Calculated properties

We ran GGA-PBEsol on the (101) surface plane of Ti$_2$NbRu$_3$ (#123) (8.7 Å thick layer) and found that its calculated band gap is 0.00 eV.
We ran rev-vdW-DF2 on CaPb$_3$Mo$_2$O$_{10}$ (#25) and found that its calculated band gap is 2.09 eV.
We ran GGA-PBEsol on the (0001) surface of Ta3S4 (P63/m) (8.3 Å film) and found that its surface energy is 1.27 J/m².
When a neutral Ti vacancy (14-fold site) in Ti3PtO (I4/mcm) (40-atom cell, from the pure elements) is calculated with HSE (remark: doubtful: it includes the strain energy of another functional's geometry), the defect formation energy is 0.84 eV.
We ran HSE12 on the (010) surface plane of CsRbPdSe$_2$ (#44) (15.2 Å thick layer) and found that its calculated band gap is 1.71 eV.
We ran HSE on the (001) surface plane of ZrTi$_3$Nb$_3$ (#11) (14.6 Å thick layer) and found that its density of states within about 0.2 eV of the Fermi level is 0.935 states/eV per atom.
We ran PBEsol+SOC on Mo on the Sr site (Mo$_\text{Sr}$) in infinite-layer SrCuO$_2$ (substitution level 1/8) and found that its density of states within about 0.4 eV of the Fermi level is 0.198 states/eV per atom, its largest spin moment on one atom is 1.517 μB and its largest orbital moment on one atom, in size is 0.070 μB.
We ran LDA on the (11-20) surface plane of MgCd$_2$Se$_3$ (#164) (7.9 Å thick layer) and found that its electron affinity is 5.06 eV.
We ran r²SCAN on Sn$_3$Ge$_2$ (#5) and found that its density of states within about 0.4 eV of the Fermi level is 0.078 states/eV per atom.
When LiCNS (Pnma) is calculated with r²SCAN, the lattice constant a is 12.44 Å, the lattice constant b is 3.668 Å and the lattice constant c is 5.292 Å. In experiments on it, a = 12.151, b = 3.736 Å (single crystal, single-crystal X-ray diffraction, on the paper's own axes).
We ran PBE0 on CuCdGaS$_3$ (#8) and found that its calculated widest gap near the Fermi level is 2.102 eV and its calculated gap between filled and empty levels is 2.102 eV.
We ran r²SCAN+D3(BJ) on the (110) surface plane of MgRh$_2$Si (#225) (8.4 Å thick layer) and found that its density of states within about 0.2 eV of the Fermi level is 0.433 states/eV per atom.
We ran r²SCAN on the (100) surface plane of TiCuSb (#139) (11.6 Å thick layer) and found that its work function is 4.41 eV.
When the neutral Se vacancy (V$_\text{Se}$) (site 5 of 5) in Hg$_3$Zn$_5$S$_3$Se$_5$ (#156) (vs. pure elements, 48 atoms/cell) is calculated with TM (remark: doubtful: it includes the strain energy of another functional's geometry), the defect formation energy is 3.49 eV.
We ran r²SCAN+rVV10 on Bi on the Mg site (Bi$_\text{Mg}$) in Mg$_2$Cd$_3$HgTe$_6$ (#115) (substitution level 1/8) (remark: doubtful) and found that its substitution energy is 3.16 eV.
We ran HISS on the (100) surface plane of La$_4$Cu$_2$O (#139) (12.3 Å thick layer) (remark: doubtful: it includes the strain energy of another functional's geometry) and found that its surface energy is 0.89 J/m².
When Ca on the Sn site (Ca$_\text{Sn}$) in NiAs-type IrSn (#194) (with 4.17% calcium) is calculated with GGA-PBEsol, the density of states within about 0.4 eV of the Fermi level is 0.469 states/eV per atom.
We ran GGA-PBEsol on the (11-20) surface of Ga4AlP3As2 (R3m) (7.8 Å film) and found that its ionization potential is 5.28 eV.
We ran GGA-PBEsol on Y$_3$RhNi (#11) and found that its calculated band gap is 0.00 eV.
We ran r²SCAN on a neutral N interstitial defect (N$_\text{i}$) in TaNb$_6$In (#200) (32-atom supercell) and found that its largest shift of a host atom is 0.327 Å.
When TaMoSi (#46) is calculated with HISS, the calculated band gap is 0.00 eV.
When Al on the vanadium site (Al$_\text{V}$) in TaVO$_5$ (#62) (substitution level 1/4) is calculated with r²SCAN (remark: doubtful), the net spin moment of the cell is 2 μB.
When BaPd2SnSb (P-1) is calculated with GGA-PBEsol, the lattice constant a is 4.660 Å, the lattice constant b is 4.677 Å and the lattice constant c is 10.81 Å.
We ran GGA-PBEsol on the (100) surface plane of Hf$_2$Ni$_2$Ga (#127) (10.3 Å thick layer) and found that its surface energy is 2.34 J/m².
We ran HSE on the (001) surface plane of La$_5$RuTe$_4$ (#87) (12.8 Å thick layer) and found that its calculated band gap is 0.00 eV.
We ran WC on a (110) film of TiRhAs (about 8 Å thick (on the ordered crystal's own axes), with Sb for the outermost As) and found that its work function is 4.07 eV.
We ran GGA-PBEsol on vanadium on the Ti site in Ti$_2$NbAl$_9$ (#139) (substitution level 1/8) (remark: doubtful: it relaxed to a cell whose proportions differ from the given one's by over 8%) and found that its substitution energy is 0.57 eV.
When alpha-Ga2O3 (R-3c) is calculated with GGA-PBEsol, the volume is 9.7 Å³ per atom. Experiment gives Ga2O3 (C2/m) a volume of 10.44 Å³/atom (273 K, diffraction).
When a neutral Ni vacancy in Ni2Al9 (P21/c) (44-atom cell, Al-rich) is calculated with r²SCAN+rVV10, the defect formation energy is 0.73 eV.
We ran PET-OMat-S (machine-learned potential) on Li on the Si site (Li$_\text{Si}$) in Ta$_2$Si (#140) (substitution level 1/8) and found that its substitution energy is 2.59 eV.
We ran AM05 on a neutral C interstitial defect (C$_\text{i}$) in La$_3$ScSn$_{12}$ (#123) (32-atom supercell) and found that its density of states within about 0.4 eV of the Fermi level is 0.559 states/eV per atom.
When Cd on the In site (Cd$_\text{In}$) in Ta$_3$In (#223) (substitution level 1/8) is calculated with GGA-PBEsol, the substitution energy is 0.62 eV.